We ran r2SCAN on RbPO3 in P21/c and found that its bulk modulus is 29 GPa.

We ran r2SCAN on TaNi in Cmcm and found that its bulk modulus is 231 GPa.

We ran r2SCAN on Mo3BaO10 in #14 and found that its bulk modulus is 51 GPa.

We ran r2SCAN on Ca3BN3 in #123 and found that its bulk modulus is 88 GPa.

When double perovskite ReInSr2O6 is calculated with r2SCAN, the bulk modulus is 162 GPa.

When VAlO3 in #148 is calculated with r2SCAN+U, the bulk modulus is 239 GPa.

When Mg6Ba2Si3 in #189 is calculated with r2SCAN, the bulk modulus is 43 GPa.

We ran LDA on GaRh3Mg3 in #107 and found that its bulk modulus is 108 GPa.

When AlY2Te in #63 is calculated with r2SCAN+rVV10, the bulk modulus is 67 GPa.

When Ba5Nb2O11 in #15 is calculated with r2SCAN, the bulk modulus is 83 GPa.

We ran r2SCAN+rVV10 on InZnAsSe in #31 and found that its bulk modulus is 62 GPa.

We ran r2SCAN on La2CaS2F4 in #139 and found that its bulk modulus is 95 GPa.

We ran r2SCAN+U on TaFeMn2O6 in #146 and found that its bulk modulus is 182 GPa.

We ran PBEsol on C14 Mn2Ta and found that its bulk modulus is 257 GPa.

We ran r2SCAN on ReNb2Hf in #225 and found that its bulk modulus is 202 GPa.

When V2CAs MAX phase is calculated with r2SCAN, the bulk modulus is 215 GPa.

When Ba2In2O5 in Ima2 is calculated with r2SCAN, the bulk modulus is 103 GPa.

We ran r2SCAN on InPtLaH2 in #194 and found that its bulk modulus is 89 GPa.

When Th5CSb3 in #193 is calculated with r2SCAN, the bulk modulus is 94 GPa.

When PbGa3Co4 in #166 is calculated with r2SCAN, the bulk modulus is 118 GPa.

We ran r2SCAN+rVV10 on Sn3SbTe2 in #62 and found that its bulk modulus is 49 GPa.

We ran r2SCAN+rVV10 on Ho3CBi in #221 and found that its bulk modulus is 86 GPa.

When Cd2Si2As3P in #5 is calculated with r2SCAN+rVV10, the bulk modulus is 74 GPa.

We ran r2SCAN on BiNa3O4 in #13 and found that its bulk modulus is 70 GPa.

When WTi7N8 in #225 is calculated with r2SCAN, the bulk modulus is 309 GPa.

When ScB12 in Fm-3m is calculated with r2SCAN+rVV10, the bulk modulus is 226 GPa.

We ran r2SCAN on VTi4Ge3 in #162 and found that its bulk modulus is 145 GPa.

We ran r2SCAN on Zr7CoO16 in #1 and found that its bulk modulus is 197 GPa.

When Sn2Mg4Sr in #136 is calculated with r2SCAN, the bulk modulus is 42 GPa.

We ran r2SCAN on ZrMo2O8 in C2/c and found that its bulk modulus is 103 GPa. As measured, ZrMo2O8 (α, P-31c) has a bulk modulus of 17 GPa.

When hexagonal C40 TiSi2 is calculated with r2SCAN, the bulk modulus is 151 GPa. When TiSi2 (Fddd) is measured, the bulk modulus is 148.9 GPa (single crystal, Hill average of Nakamura's measured elastic constants).

When Sr8Sb5Cl in #82 is calculated with r2SCAN+rVV10, the bulk modulus is 34 GPa.